According to HSE, WRu2Cu in P4/mmm has a computed energy gap of 0.00 eV.
At the LAK level, Na2LiFe3O6 in C2/m shows a computed energy gap of 1.15 eV.
In experiments on SnO2 (phase not stated), the band gap is 3.5 eV (approximate value, undoped n-type). According to B1WC, SnO2 in Cc has a computed energy gap of 3.86 eV.
According to r²SCAN, Ca3NbVO8 in Cm has a computed energy gap of 3.95 eV.
At the GLLB-SC level, Bi2O2Se in I4/mmm (+3% biaxial strain in the (100) plane) shows a computed energy gap of 1.24 eV.
According to HSE, MoWB in Cmcm (on the lattice of NbWB) has a computed energy gap of 0.00 eV.
Experiment gives unstrained PtCoO2 (delafossite 3R, R-3m) a band gap of 0 eV (metallic, no gap). At the optB86b-vdW level, PtCoO2 delafossite (+3% biaxial strain in the (10-10) plane) shows a computed energy gap of 0.00 eV.
According to r²SCAN, Ge3Se4O2 in P1 (+2.4% biaxial strain in the (010) plane) has a computed energy gap of 1.55 eV.
At the HSE level, TlInCl2F4 in C2/m shows a computed energy gap of 2.53 eV.
According to GW (G₀W₀@HSE06), RbBa2TaO5 in Immm (+1.6% biaxial strain in the (010) plane, other dimensions held) has a computed energy gap of 4.89 eV.
At the GGA-PBEsol level, AlGeS2 in R-3m (on the lattice of AlSnS2) shows a computed energy gap of 0.00 eV.
According to HSE, SnPb3F4Br4 in Cm (-1.6% uniaxial strain along [010]) has a computed energy gap of 3.33 eV.